First-principles data

## tetragonal intermetallic NbRh2Al (P4/mmm, no. 123), neutral rhodium on the aluminum site, 32-atom supercell, referenced to the pure elements
DFT (LDA) results
remark: doubtful: it includes the strain energy of another functional's geometry
formation enthalpy: 3.35 eV

## CoTeI, neutral tellurium on the iodine site in a sheet, 36 atoms/cell
r²SCAN+rVV10 results
workfunction: 5.42 eV

## Heusler MnRu2Sb
DFT (r2SCAN) results
average DOS within approximately ±0.4 eV of the Fermi level: 0.541 states/eV per atom
spin polarization P close to the Fermi level: 83.00 %
max. atomic spin moment m_s: 3.844 μ_B
measured: ordered moment 4.4 μB (for Mn, neutron diffraction)

## trigonal GeSi3 (P3m1, no. 156), neutral silicon vacancy (site 4 of 6), 32-atom host supercell, Ge-rich regime
DFT (PBEsol) results
formation enthalpy: 3.15 eV

## hexagonal intermetallic YIr3Al2 (P6/mmm, no. 191)
DFT (r2SCAN) results
a-axis lattice constant: 5.525 Å
lattice constant c: 3.825 Å
ρ_calc: 11.82 g cm⁻³
mean nearest-neighbour (NN) spacing: 2.607 Å
average distance from Al to its 6 nearest neighbors: 2.490 Å

## orthorhombic titanium tantalum germanide Ti2TaGe6 (C222, no. 21)
DFT (r2SCAN) results
average DOS within approximately ±0.2 eV of the Fermi level: 0.314 states/eV per atom

## triclinic GaPb7S4Te4 (P1, no. 1), middle dopant pair
DFT (r2SCAN) results
remark: doubtful: it includes the strain energy of another functional's geometry
defect pairing energy (negative when pairing is favourable): -0.498 eV

## monoclinic Hf5SSe9 (Cm, no. 8), sheet, 2-layer-thick film
rev-vdW-DF2 results
ionisation energy: 5.73 eV

## tetragonal intermetallic Mo5Cr4 (I4/mmm, no. 139), tungsten incorporated on the molybdenum sublattice (14-fold site), doped with 6.67% tungsten
r²SCAN+rVV10 results
average DOS within approximately ±0.4 eV of the Fermi level: 0.679 states/eV per atom

## orthorhombic Pb3TeO4I2 (Amm2, no. 38)
DFT (PBEsol) results
bulk modulus K: 45 GPa

## monoclinic MgZnSSe (Cm, no. 8), copper incorporated on the zinc sublattice (site 1 of 3), sublattice concentration 1/9
hybrid DFT (HSE06) results
computed max. energy gap near E_F: 1.970 eV
computed gap between the highest occupied and lowest unoccupied levels: 0.690 eV
net μ_spin per cell: 1 μ_B
max. atomic spin moment m_s: 0.472 μ_B

## orthorhombic intermetallic VCr2(010) surface (Cmcm, no. 63), 6.1 Å slab
DFT (r2SCAN) results
surface formation energy: 3.33 J/m^2

## triclinic intermetallic Ti2Ru5Al3 (P-1, no. 2), iron incorporated on the aluminum sublattice (site 1 of 2), sublattice concentration 1/9
DFT (r2SCAN) results
average DOS within approximately ±0.4 eV of the Fermi level: 0.555 states/eV per atom
spin polarization P close to the Fermi level: 1.28 %
net μ_spin per cell: 3.307 μ_B
max. atomic spin moment m_s: 3.054 μ_B

## trigonal titanium cobalt silicide TiCo6Si6 (P-31m, no. 162), gallium incorporated on the silicon sublattice (site 1 of 3), sublattice concentration 1/18
DFT (PBEsol) results
average DOS within approximately ±0.4 eV of the Fermi level: 0.688 states/eV per atom
spin polarization P close to the Fermi level: -0.85 %
max. atomic spin moment m_s: 0.266 μ_B

## CrBr2 (P42/mnm), (001) surface, 5.6 Å film
DFT (r2SCAN) results
surface formation energy: 0.54 J/m^2

## L12 MnNi3 (Pm-3m), Fe substituting for Ni, 1 in 24
DFT (PBEsol) results
average DOS within approximately ±0.4 eV of the Fermi level: 1.159 states/eV per atom
spin polarization P close to the Fermi level: 17.11 %
net μ_spin per cell: 38.22 μ_B
max. atomic spin moment m_s: 3.052 μ_B

## orthorhombic Mo2S3Se (Pmc21, no. 26)
evGW0@r²SCAN results
computed max. energy gap near E_F: 1.366 eV
computed gap between the highest occupied and lowest unoccupied levels: 1.366 eV
measured: Mo2S3Se (alloy, P63/mmc): optical gap 1.79 eV (1 layer, photoluminescence)

## monoclinic In2Al2N3P (Pm, no. 6), neutral phosphorus vacancy, 32 atoms/cell
r²SCAN+SOC results
average DOS within approximately ±0.4 eV of the Fermi level: 0.095 states/eV per atom

## K3NaP2O6F2 (P-3m1), neutral Li interstitial, 28-atom cell, from the pure elements
vdW-DF-cx results
remark: doubtful: it includes the strain energy of another functional's geometry
formation enthalpy: 2.19 eV

## rhombohedral yttrium copper selenide YCu3Se3 (R-3, no. 148), magnesium incorporated on the copper sublattice, sublattice concentration 1/12
DD-r²SCANH results
computed gap between the highest occupied and lowest unoccupied levels: 0.000 eV

## intermetallic VWFe2, (110) film, thickness ≈ 8 Å
DFT (PBEsol) results
workfunction: 4.79 eV

## orthorhombic cesium yttrium zinc selenide CsYZnSe3 (Cmcm, no. 63), nitrogen incorporated on the selenium sublattice (4-fold site), sublattice concentration 1/18
hybrid DFT (HSE06) results
remark: doubtful: the moment doesn't fit the electron count, so bands are partly filled on this k-mesh
computed max. energy gap near E_F: 2.900 eV
computed gap between the highest occupied and lowest unoccupied levels: 0.000 eV
net μ_spin per cell: 0.749 μ_B
max. atomic spin moment m_s: 0.129 μ_B
measured: undoped CsYZnSe3 (orthorhombic, Cmcm): optical gap 2.29 eV ((001) face)

## tetragonal hafnium titanium vanadium germanide HfTiV2Ge2 (I4mm, no. 107), magnesium incorporated on the titanium sublattice, sublattice concentration 1/5
DFT (r2SCAN) results
average DOS within approximately ±0.4 eV of the Fermi level: 0.561 states/eV per atom

## tetragonal intermetallic Zr2InAl (I-4m2, no. 119), titanium incorporated on the zirconium sublattice (site 1 of 2), sublattice concentration 1/18
DFT (r2SCAN) results
average DOS within approximately ±0.4 eV of the Fermi level: 0.577 states/eV per atom